First-principles data

PBE+D3(BJ) run on orthorhombic Sb₂Se₃ (Pnma, orthorhombic), nanosheet, 2L finished: electron affinity χ = 4.22 eV [expt.: Sb2Se3 (Pnma): electron affinity = 4.15 eV]
PET-OMat-S+D3(BJ) (machine-learned potential) run on trigonal Cd₆SeSTe₄ (P3, trigonal) finished: atomic volume = 31.9 Å^3/atom
DFT (PBE) run on orthorhombic LiC (Immm, orthorhombic), gallium dopant on a carbon site, substitution level 1/16 (remark: doubtful: it includes the strain energy of another functional's geometry) finished: ΔE_sub = 3.82 eV
DFT (PBEsol) run on rhombohedral Hf₂CO (R3̄m, rhombohedral), sulfur dopant on a carbon site, S doping level: 14.3% finished: lattice parameter a = 3.276 Å, lattice parameter c = 15.88 Å, average distance from the dopant site to its 6 nearest neighbors = 2.417 Å, relative change in volume per atom = 2.732 %
PW91 run on orthorhombic BiTaTe₄(100) surface (Pmn2₁, orthorhombic), slab thickness = 5.8 Å finished: electron affinity χ = 4.32 eV
DFT (PBEsol) run on Li2TaNbO6 (R-3), (11-20) surface, 10.4 Å film (remark: doubtful: it includes the strain energy of another functional's geometry) finished: E_surf = 1.21 J m-2
PET-OMat-S (machine-learned potential) run on tetragonal IrRh₄Al₅ (P4/m, tetragonal), neutral iridium on the rhodium site, 30-site supercell, all Δμ = 0 relative to the elemental phases finished: formation energy = 0.25 eV
r2SCAN meta-GGA run on monoclinic ordered Sc₀.₃₇₅Ga₀.₂₅Al₀.₃₇₅N (Pm, monoclinic) finished: formation energy = -1.45 eV per atom
DFT (PBEsol) run on β-HgS (F4̄3m, cubic) finished: atomic volume = 25.5 Å^3/atom [expt.: volume = 25.05 Å³/atom (diffraction)]
PET-OMat-S (machine-learned potential) run on cubic PaSO (F4̄3m, cubic), nitrogen dopant on a sulfur site, substitution level 1/8 finished: ΔE_sub = -3.40 eV
HSE06@PBE run on anatase HfO₂(001) surface (I4₁/amd, tetragonal), slab thickness = 10.5 Å finished: valence band maximum below the vacuum level = 7.15 eV
DFT (PBE) run on NbSnS2Se2 (P2/m), P substituting for S, 1 in 8 finished: N(E) within ~0.4 eV of EF = 0.353 states/eV per atom
HSE06 hybrid DFT run on rhombohedral Al₂NP (R3m, rhombohedral) (remark: doubtful: the step to a band edge, which was taken from another method's bands, may not hold here) finished: calculated electronic band gap = 0.00 eV
DFT (PBEsol) run on MoCo2B4 (Immm), (001) surface, 6.2 Å film finished: ⟨dNN⟩ = 1.928 Å, z_max − z_min of the slab's atomic positions = 4.442 Å, minimum nearest-neighbour distance = 1.797 Å
HSE06@PBE run on rhombohedral InF₃ (R3̄c, rhombohedral), gallium dopant on an indium site, substitution level 1/8 finished: calculated largest gap near EF = 6.350 eV, calculated electronic gap between occupied and empty levels = 6.350 eV [expt.: undoped InF3 (R-3c): band gap = 8.2 eV]
r²SCAN+rVV10 run on calcite-type ScBO₃, germanium dopant on a boron site, substitution level 1/8 finished: net magnetic moment of the simulation cell (spin only) = 1 μB, maximum local spin moment = 0.367 μB
DFT (PBE) run on rhombohedral GeTe, neutral vacancy on the germanium sublattice, Te-rich environment, 32 atoms per supercell finished: formation energy = 0.67 eV
r2SCAN meta-GGA run on L10 CoNi finished: calculated electronic band gap = 0.00 eV
DFT (PBEsol) run on CoNiSi4 (Pmmn), (100) surface, 7.5 Å film finished: N(E) within ~0.2 eV of EF = 0.408 states/eV per atom
DFT (PBEsol) run on MgAu2TiGe2 (R3m), (11-20) surface, 4.3 Å film finished: calculated electronic band gap = 0.23 eV
DFT (PBEsol) run on hexagonal FePd(101̄0) surface (P6₃/mmc, hexagonal), slab thickness = 4.6 Å finished: ⟨dNN⟩ = 2.495 Å, z_max − z_min of the slab's atomic positions = 3.337 Å, minimum nearest-neighbour distance = 2.423 Å
DFT (PBE) run on orthorhombic PdGe(010) surface, slab thickness = 5.3 Å finished: ⟨dNN⟩ = 2.494 Å, z_max − z_min of the slab's atomic positions = 3.358 Å, minimum nearest-neighbour distance = 2.492 Å
DFT (PBEsol) run on orthorhombic ordered Zr₀.₅Ti₀.₅O₂(100) surface (Pmn2₁, orthorhombic), slab thickness = 3.9 Å finished: E_surf = 0.45 J m-2
DFT (PBE) run on In2Al3As4Sb (Cm), neutral Sb interstitial, 30-atom cell, from the pure elements finished: formation energy = 3.27 eV
SevenNet-0 (machine-learned potential) run on AlB2-type MoB₂(112̄0) surface, slab thickness = 6.0 Å finished: E_surf = 1.26 J m-2
DFT (PBEsol) run on cubic Ge₃N₄ (I4̄3d, cubic), carbon dopant on a nitrogen site, substitution level 1/16 finished: net magnetic moment of the simulation cell (spin only) = 0.999 μB, maximum local spin moment = 0.355 μB
DFT (PBEsol) run on hexagonal In (P6₃/mmc, hexagonal) finished: atomic volume = 25.3 Å^3/atom [expt.: In (I4/mmm): volume = 26.14 Å³/atom (diffraction)]
r2SCAN meta-GGA run on monoclinic ZrO₂(001) surface (P2₁/c, monoclinic), slab thickness = 5.3 Å (remark: doubtful: the cells may differ in a second way, such as a distortion that only some of them made, so their differences needn't come from the stated change) finished: electron affinity χ = 2.97 eV [expt.: ZrO2 (phase not stated): electron affinity = 2.07 eV]
PBE+D3(BJ) run on hexagonal NaBaBi(101̄0) surface (P6̄2m, hexagonal), slab thickness = 14.8 Å finished: valence band maximum below the vacuum level = 2.66 eV
DFT-LDA run on Ti3VO8 (Pm), neutral O vacancy (site 6 of 8), 24-atom cell finished: net magnetic moment of the simulation cell (spin only) = 4 μB, maximum local spin moment = 1.284 μB
vdW-DF run on Sn5ZnO6 (Pmm2), sheet, 1 layer (remark: doubtful) finished: valence band maximum below the vacuum level = 4.96 eV
MACE-MPA-0 (machine-learned potential) run on CuPt-ordered Ga₀.₅Al₀.₅As (R3m, rhombohedral), neutral vacancy on the arsenic sublattice (next to 1 Al and 3 Ga), 64-site supercell, all Δμ = 0 relative to the elemental phases finished: formation energy = 3.00 eV